Calculated properties

Task: estimate the PBEsol result for AlB2-type TaB2 (P6/mmm) (remark: without LO-TO splitting).
Answer: highest Γ-point phonon frequency 809 cm^-1

Q: What does MACE-MPA-0 (machine-learned potential) give for the lanthanum ytterbium aluminum oxide LaYbAl<sub>2</sub>O<sub>6</sub> (P-3m1) (remark: without LO-TO splitting)?
A: The highest Γ-point phonon frequency is 716 cm^-1.

Q: What does GFN1-xTB (tight binding) give for rock-salt InAs (Fm-3m) (-0.8% biaxial strain in the (111) plane) (remark: without LO-TO splitting)?
A: The highest Γ-point phonon frequency is 210 cm^-1.
Measurements on unstrained InAs (F-43m) find a highest zone-centre phonon of 214.8 cm⁻¹.

Q: What does PBEsol give for CoNiSi4 (P4/mmm) (+1% biaxial strain in the (001) plane) (remark: without LO-TO splitting)?
A: The highest Γ-point phonon frequency is 437 cm^-1.

Q: What does PBE+D3(BJ) give for CuPt-ordered InP<sub>0.5</sub>As<sub>0.5</sub> (uniaxial strain ∥ [0001]: -0.5%) (remark: without LO-TO splitting)?
A: The highest Γ-point phonon frequency is 305 cm^-1.

Task: estimate the MACE-MPA-0 (machine-learned potential) result for BiAg<sub>5</sub>S<sub>4</sub>Cl<sub>2</sub> (Amm2) (remark: without LO-TO splitting).
Answer: highest Γ-point phonon frequency 253 cm^-1

Q: What does PBEsol give for Ge3SnO8 (C2/m) (remark: without LO-TO splitting)?
A: The highest Γ-point phonon frequency is 792 cm^-1.

Q: What does GFN1-xTB (tight binding) give for the cadmium silver chloride CdAg<sub>6</sub>Cl<sub>8</sub> (Fm-3m) (remark: without LO-TO splitting)?
A: The highest Γ-point phonon frequency is 236 cm^-1.